Computed values

Within GGA-PBEsol, Ga₂AlNAs₂ (No. 119) is found to have an average volume per atom of 18.4 Å^3/atom.

Within PET-OMat-S (machine-learned potential), ScTaO₄ (No. 14) (biaxially strained by -1.2% in the (001) plane) is found to have an average volume per atom of 11.8 Å^3/atom.

Within PBE+U, rhombohedral BaTiO₃ is found to have an average volume per atom of 13.4 Å^3/atom. Experiment gives it a volume of 12.83 Å³/atom (diffraction).

BaEuNi4P4 (C2/m) was studied in GGA-PBEsol, where its total magnetic moment per atom equals 0.70 μB per atom.

Within GGA-PBE, TaSbO₅ (No. 38) (remark: doubtful: it includes the strain energy of another functional's geometry) is found to have a formation enthalpy of -1.84 eV per atom.

Within DFT-LDA, Sn₂CO₂ (No. 119) (external pressure of 3 GPa) is found to have an average volume per atom of 13.7 Å^3/atom.

Within GGA-PBEsol, SrGa2HfO6 (Imm2) is found to have a mass per unit volume of 7.469 g cm⁻³, an avg. NN distance rNN of 1.999 Å, a lattice parameter along the a axis of 5.478 Å, a unit-cell parameter b of 7.661 Å, a length of lattice vector c of 5.314 Å and a mean distance d_avg of the 6 nearest atoms from the Ga site of 1.998 Å.

Within rigid-ion Morse (force field), cubic perovskite MgTiO₃ is found to have a G_VRH of 103.0 GPa, a Young's modulus E in the Hill approximation of 257.7 GPa, an elastic stiffness coefficient c11 of 295.1 GPa, an elastic stiffness coefficient c12 of 111.1 GPa, an elastic stiffness coefficient c44 of 111.1 GPa and a VRH Poisson's ratio of 0.251.